Benchmark for ScRh3B (Pm-3m)

Volume: calculated: r2SCAN+rVV10 13.58 Å³/atom; PET-OMAD-S (machine-learned potential) 13.46 Å³/atom; PET-OMat-S (machine-learned potential) 13.96 Å³/atom; SCAN 13.52 Å³/atom; LDA 13.22 Å³/atom; PET-MAD-S 1.6 (machine-learned potential) 13.74 Å³/atom; MACE-MPA-0 (machine-learned potential) 13.96 Å³/atom; PBEsol 13.5 Å³/atom; r²SCAN 13.7 Å³/atom; SevenNet-l3i5 (machine-learned potential) 14.11 Å³/atom; PBE 13.98 Å³/atom | expt.: 13.56 Å³/atom (diffraction)
Lattice constant a: calculated: PBEsol 4.071 Å; r²SCAN 4.092 Å; PBE 4.119 Å | expt.: 4.078 Å (diffraction); 4.08 Å (powder)